Computed values

the copper molybdenum selenide Cu2MoSe4 in I-42m was studied in TASK, where its hole mass (harmonic mean over directions) equals 0.850 m_e. Within PET-MAD-S 1.6 (machine-learned potential), the magnesium gold indium sulfide Mg2AuInS4 in I-42m is found to have a lowest optical phonon at the zone centre (negative if imaginary) of -42.25 cm⁻¹. intermetallic Mn3FePd2 in P4/mmm was studied in PBEsol, where its lattice constant a equals 2.816 Å, its lattice constant c equals 9.838 Å, its density equals 9.229 g/cm³ and its mean distance to the nearest neighbour equals 2.540 Å. intermetallic Fe2PdPt6 in C2/m was studied in EAM (force field) (remark: without LO-TO splitting), where its top optical phonon equals 204 cm-1. Within HSE06+D3, trigonal Se in P3121 is found to have a computed smallest direct gap of 2.422 eV. In experiments on it, the smallest direct gap is 1.95 eV (at an unstated temperature). PbSb2O6 in P-31m (at 5 GPa) was studied in r2SCAN, where its lattice constant a equals 5.286 Å, its lattice constant c equals 5.217 Å, its density equals 7.191 g/cm³, its mean distance to the nearest neighbour equals 2.045 Å, its shortest distance from Pb to its first shell of neighbours equals 2.511 Å and its longest distance from Pb to its first shell of neighbours equals 2.511 Å. Experiment gives PbSb2O6 (P-31m) at ambient pressure a = 5.301, c = 5.379 Å (diffraction). C6H4S4 in P-1 (at 0.5 GPa) was studied in PBEsol+D3(BJ) (remark: doubtful), where its mean electron mass equals 2.91 m_e. Within HSE06, the hafnium rhodium silver silicide HfRh4Ag2Si in P4/mmm (on the lattice of HfRh4Zn2Si) is found to have a density of states within about 0.2 eV of the Fermi level of 0.349 states/eV per atom, a shear modulus (Hill average) of 69.10 GPa, a Young's modulus (Hill average) of 191.7 GPa, an elastic constant C11 of 372.9 GPa, an elastic constant C12 of 202.6 GPa and an elastic constant C13 of 269.6 GPa. Within HSE03, Bi2Sc6SbSe3 in C2/m is found to have a computed band gap of 0.00 eV. the magnesium zirconium carbide MgZr3C in Pm-3m was studied in r2SCAN, where its volume equals 19.4 Å³/atom. Within PBEsol, Fe6AlGe in P-6m2 (spins alternating (0001) planes) is found to have a volume of 11.1 Å³/atom. Yb2O2Te in P-3m1 (at 3 GPa) was studied in r2SCAN, where its bulk modulus equals 128 GPa. Within r2SCAN, ScSeF in C2/m (remark: doubtful: it includes the strain energy of another functional's geometry) is found to have an energy of formation of -2.88 eV/atom. intermetallic TaNb2MoCo8 in P3m1 (at 5 GPa) was studied in rev-vdW-DF2, where its density of states within about 0.4 eV of the Fermi level equals 1.493 states/eV per atom, its spin polarisation near the Fermi level equals -0.74 % and its largest spin moment on one atom equals 0.065 μB. Within LAK, IrCuAl6 in P-6m2 (remark: doubtful: it includes the strain energy of another functional's geometry) is found to have an energy of formation of -0.32 eV/atom. Ni3PdTe8 in C2/m was studied in MACE-MPA-0 (machine-learned potential), where its shear modulus (Hill average) equals 19.78 GPa, its Young's modulus (Hill average) equals 51.57 GPa, its Poisson's ratio (Hill average) equals 0.304, its longitudinal speed of sound in a polycrystal equals 3.056 km/s, its transverse speed of sound in a polycrystal equals 1.623 km/s and its elastic Debye temperature equals 187.1 K.